PBEsol gives ordered HgS<sub>0.5</sub>Se<sub>0.5</sub> in R-3m, no. 166 a formation enthalpy of -0.1 eV/atom.
r2SCAN gives ordered Sc<sub>0.5</sub>In<sub>0.5</sub>N in R-3m, no. 166 a formation enthalpy of -1.1 eV/atom.
r2SCAN gives ordered Si<sub>0.5</sub>Sn<sub>0.5</sub> in I-4m2, no. 119 a formation enthalpy of 0.5 eV/atom.
PET-OMat-S (machine-learned potential) predicts that C<sub>8</sub>HfSi<sub>7</sub> in P3m1, no. 156 has a formation enthalpy of -0.2 eV/atom.
r2SCAN predicts that Ag<sub>3</sub>CuIn<sub>8</sub> intermetallic in C222, no. 21 has a formation enthalpy of 0.0 eV/atom.
LDA gives Mg2Sn3O8 in C2/m a formation enthalpy of -2.1 eV/atom.
PBEsol+D3(BJ) gives ordered Mg<sub>0.5</sub>Zn<sub>0.5</sub>O in R-3m, no. 166 (remark: doubtful: it includes the strain energy of another functional's geometry) a formation enthalpy of -2.1 eV/atom.
PBEsol gives BN in Fmm2 (remark: doubtful: it includes the strain energy of another functional's geometry) a formation enthalpy of -1.3 eV/atom. As measured, BN (P63/mmc) has a formation enthalpy of -250.7 kJ/mol (powder, 298.15 K, fluorine bomb calorimetry).
WC gives C<sub>2</sub>SiZr in P6<sub>3</sub>mc, no. 186 a formation enthalpy of 0.0 eV/atom.
PET-OMAD-S+D3(BJ) (machine-learned potential) predicts that HfZrSnS6 in P3m1 has a formation enthalpy of -1.3 eV/atom.
PBEsol gives lanthanum silicide (LaSi<sub>6</sub>) in P4/nbm, no. 125 a formation enthalpy of -0.1 eV/atom.
PBE gives Mn2Pd in P-3m1 (remark: doubtful) a formation enthalpy of 0.2 eV/atom.
revPBE gives copper zinc oxide (CuZnO<sub>2</sub>) in Ima2, no. 46 (remark: doubtful) a formation enthalpy of -0.9 eV/atom.
PBE gives SSeSnZn in R3m, no. 160 (remark: doubtful: it includes the strain energy of another functional's geometry) a formation enthalpy of -0.4 eV/atom.
PET-OMat-S (machine-learned potential) predicts that AuAg2In in P3m1 has a formation enthalpy of 0.0 eV/atom.
LDA predicts that BInN<sub>2</sub> in P-3m1, no. 164 (remark: doubtful: it includes the strain energy of another functional's geometry) has a formation enthalpy of -0.1 eV/atom.
PBE predicts that titanium bismuth iron oxide (TiBiFe2O6) in R3, No. 146 (remark: doubtful: it includes the strain energy of another functional's geometry) has a formation enthalpy of -1.7 eV/atom.
PET-MAD-S 1.6 (machine-learned potential) predicts that BH<sub>4</sub>InS in F-43m, no. 216 has a formation enthalpy of 0.2 eV/atom.
rev-vdW-DF2 predicts that cubic GeS in Fm-3m, no. 225 has a formation enthalpy of -0.4 eV/atom. When GeS (Pnma) is measured, the formation enthalpy is -69 kJ/mol (298 K).
r2SCAN predicts that Ti<sub>2</sub>Ta<sub>2</sub>Ru<sub>5</sub>Ni intermetallic in P4mm, no. 99 (remark: doubtful: it includes the strain energy of another functional's geometry) has a formation enthalpy of -0.5 eV/atom.
PBE+U predicts that Sr4Ni6TeO16 in Fmm2 has a formation enthalpy of -1.6 eV/atom.
PBEsol gives LiHF2 in R-3m a formation enthalpy of -2.4 eV/atom. Experimentally, it has a formation enthalpy of -945.3 kJ/mol (298 K).
PBEsol predicts that strontium manganese rhenium oxide (Sr<sub>2</sub>MnReO<sub>6</sub>) in Fm-3m, no. 225 (remark: doubtful) has a formation enthalpy of -2.3 eV/atom.
r2SCAN gives palladium selenide (Pd<sub>4</sub>Se) in P-42<sub>1</sub>c, no. 114 a formation enthalpy of -0.2 eV/atom.
WC gives scandium aluminum oxide (ScAlO<sub>3</sub>) in I4/mcm, no. 140 (remark: doubtful: it includes the strain energy of another functional's geometry) a formation enthalpy of -3.2 eV/atom.
revPBE+D3(BJ) gives rubidium sodium oxide (RbNaO) in P4/nmm, no. 129 a formation enthalpy of -0.8 eV/atom.
SevenNet-l3i5 (machine-learned potential) predicts that BaC<sub>2</sub>CdCl<sub>2</sub>N<sub>2</sub>S<sub>2</sub> in Pm, no. 6 has a formation enthalpy of -0.7 eV/atom.
PBE+D3(BJ) predicts that ordered RbSr<sub>0.5</sub>Ba<sub>0.5</sub>Br<sub>3</sub> in P2<sub>1</sub>/c, no. 14 (remark: doubtful: it includes the strain energy of another functional's geometry) has a formation enthalpy of -2.2 eV/atom.
revPBE gives silver calcium oxide (Ag<sub>2</sub>CaO<sub>2</sub>) in C2/c, no. 15 a formation enthalpy of -1.2 eV/atom.
LDA predicts that gamma-N<sub>4</sub>Si<sub>3</sub> in Fd-3m, no. 227 (remark: doubtful: it includes the strain energy of another functional's geometry) has a formation enthalpy of -1.4 eV/atom. When N4Si3 (Fd-3m) is measured, the formation enthalpy is -776 kJ/mol, or -1.149 eV/atom (powder, oxide melt drop solution calorimetry).
PBE+D3(BJ) predicts that MoS<sub>2</sub>Se<sub>2</sub>Ta in P-6m2, no. 187 has a formation enthalpy of -0.9 eV/atom.
r2SCAN predicts that scandium yttrium aluminum nitride (Sc<sub>3</sub>YAl<sub>2</sub>N<sub>6</sub>) in C2/m, no. 12 (remark: doubtful: it includes the strain energy of another functional's geometry) has a formation enthalpy of -1.7 eV/atom.